Simulation summary

compound; symmetry; system; functional; remark; ionization energy [eV]; experimental value
Sr₂GaNbO₆; I4/m; (100) surface plane, 8.3 Å film; N12; -; 5.61; -
zinc-blende InP; F-43m; (110) surface, 6.2 Å film; DFT-r2SCAN; -; 5.42; ionisation energy 5.69 eV ((110) face, photoelectric threshold)
MgWO₄; C2/c; 2D slab, 1 layer; vdW-DF-cx; -; 8.26; -
RhSbS; P2₁3; (001) surface plane, 9.0 Å film; DFT-r2SCAN; -; 5.00; -
NaSnF₂Br; P2₁/m; (001) surface plane, 7.7 Å film; DFT-HSE06; -; 6.26; -
Rb₂TeSe₂; Cmc2₁; (110) surface plane, 19.0 Å film; DFT (LDA); -; 3.85; -
ScSe₂; -; neutral Se vacancy (V(Se)) (3-fold site) in a sheet, 36-atom cell; DFT-HSE06; -; 6.45; -
CdGeN₂; -; slab model of the (010) surface, about 14 Å thick (on the ordered crystal's own axes), with Hg for the outermost Cd; DFT-HSE06; -; 6.49; -
Cd₄HgS₃Se₂; Imm2; (010) surface plane, 10.5 Å film; DFT-r2SCAN; -; 6.03; -
SC16 GaAs; Pa-3; (001) surface, 3.5 Å film; DFT (LDA); -; 5.69; GaAs (F-43m): ionisation energy 5.58 eV ((001) face, c(4x4) reconstruction, work function plus Fermi level position 0.73 eV)
ZrSnS₄; P2₁/m; 2D slab, 2 layers; HISS; -; 7.64; -
TeAsI; P21/m; sheet, 1 layer; HISS+SOC; -; 5.97; -
WMoS₃Se; -; 2D slab; HISS; doubtful; 6.03; -
fergusonite LaNbO₄; C2/c; (110) surface plane, 14.6 Å film; DFT (LDA); -; 5.60; -
Y₂ScInN₄; Pmm2; (100) surface plane, 11.9 Å film; HSEsol; -; 4.01; -
PbSn₂S₂Se; Cmc2₁; (110) surface plane, 11.3 Å film; DFT-HSE06; doubtful: the cell's symmetry or starting geometry may have kept it from a lower structure; 5.06; -
LiPoO₂Br; P2₁/m; (001) surface plane, 14.4 Å film; DFT-PBEsol; -; 5.84; -
MgZn2Te3; C2221; (110) surface, 17.7 Å film; DFT-r2SCAN; -; 5.86; -
InAl₄P₅; I4̄; (100) surface plane, 13.1 Å film; AM05; -; 4.96; -
Cu₂SnS₃; Cmc2₁; (100) surface plane, 5.7 Å film; AM05; -; 5.46; Cu2SnS3 (Cc): ionisation energy 5.18 eV (powder, photoemission yield spectroscopy)
Sr₂AuSb; Fm3̄m; (110) surface plane, 13.7 Å film; DFT-HSE06; -; 3.31; -
Ag2InBS4; I-4; (100) surface, 11.1 Å film; DFT-r2SCAN; -; 5.15; -
KLiCu2Cl4; I222; (001) surface, 4.0 Å film; DFT-r2SCAN; -; 5.55; -
WSTe; -; Mo substituting for W (Mo(W)) (6-fold site) in a sheet, 1 in 12; DFT-HSE06; -; 5.35; -
BaTiS₄; C2/c; (001) surface plane, 11.1 Å film; DFT-PBEsol; -; 5.21; -
CdHgZnTe₃; P3m1; (112̄0) surface plane, 4.5 Å film; DFT-PBEsol; -; 5.27; -
SrSeO₃; P2₁/m; (100) surface plane, 8.4 Å film; TASK; -; 5.27; -
N₂S₃Cl₂; P2₁; 2D slab, 1 layer; HSE06+D3; doubtful; 6.78; -
LaCO; C2/m; (010) surface, 4.0 Å film; DFT (LDA); -; 5.19; -
B₄PAs₂Sb; Cm; (010) surface plane, 3.4 Å film; PBEsol+D3(BJ); -; 5.33; -
GeO2; C2/m; (001) surface, 10.6 Å film; AM05; -; 8.14; -
Ba₂Zr₃O₈; C2/m; (110) surface plane, 5.7 Å film; HSEsol; -; 6.00; -